{"compound": "AgAuF8", "space_group": "#2", "method": "r2SCAN+D4", "volume [Å³ per atom]": 14}
{"compound": "K3ZnH5", "space_group": "#140", "method": "r2SCAN+rVV10", "volume [Å³ per atom]": 17, "observed": "volume 17.83 Å³/atom (diffraction)"}
{"compound": "RbSrF3", "space_group": "Pnma", "method": "r2SCAN", "volume [Å³ per atom]": 19}
{"compound": "La2NdAu3Te3", "space_group": "#189", "method": "PBE", "volume [Å³ per atom]": 29}
{"compound": "Mn2RuBe", "space_group": "F-43m", "method": "r2SCAN", "volume [Å³ per atom]": 12}
{"compound": "Rb5Mn6F17", "space_group": "#71", "method": "r2SCAN+U", "volume [Å³ per atom]": 16}
{"compound": "Rb2LiNiF6", "space_group": "#139", "method": "r2SCAN", "volume [Å³ per atom]": 13}
{"compound": "KReO2(CN)2", "space_group": "P4/mmm", "method": "r2SCAN", "volume [Å³ per atom]": 17}
{"compound": "KNiAsO4", "space_group": "#148", "method": "r2SCAN+U", "volume [Å³ per atom]": 15}
{"compound": "CsBaCl3", "space_group": "#74", "method": "r2SCAN+rVV10", "volume [Å³ per atom]": 39}
{"compound": "RbInTe2", "space_group": "#140", "method": "PBE", "volume [Å³ per atom]": 39}
{"compound": "CePO4", "space_group": "#63", "method": "r2SCAN+U", "volume [Å³ per atom]": 12, "observed": "CePO4 (P21/c): volume 12.48 Å³/atom (diffraction)"}